Simulation summary

Formula  Space group  Functional  Theoretical band gap including spin-orbit coupling [eV]  lab value
Au2Ca2GaMg3  Cm, monoclinic  r²SCAN  0.00  -
Al6AuCuLa2  P4mm, tetragonal  r²SCAN  0.00  -
Mg2IrIn3  P63/mmc  r²SCAN  0.00  -
AgAu2  I4/mmm  r²SCAN  0.00  -
AuInSc  P63/mmc, hexagonal  r²SCAN  0.00  -
AgAl4IrY2  Amm2, orthorhombic  r²SCAN  0.00  -
IrPW  Pnma, orthorhombic  r²SCAN  0.00  -
AgAu4Mg3  P4/mmm, tetragonal  r²SCAN  0.00  -
AuScZr2  Immm, orthorhombic  r²SCAN  0.00  -
Th3P4-type As4U3  I-43d, cubic  r²SCAN  0.00  band gap = 0 eV (a metal, no gap)
CeMgPt  P-62m, hexagonal  r²SCAN  0.00  -
Ce3Na4S8Tl  R-3m, rhombohedral  r²SCAN  0.00  -
Y8SnGe5  I-4  r²SCAN  0.00  -
AuBa2Ga3Zn4  P-4m2, tetragonal  r²SCAN  0.00  -
CuAu2Zn3  Cmmm  r²SCAN  0.00  -
double perovskite CuO6OsSr2  -  r2SCAN+U  0.00  -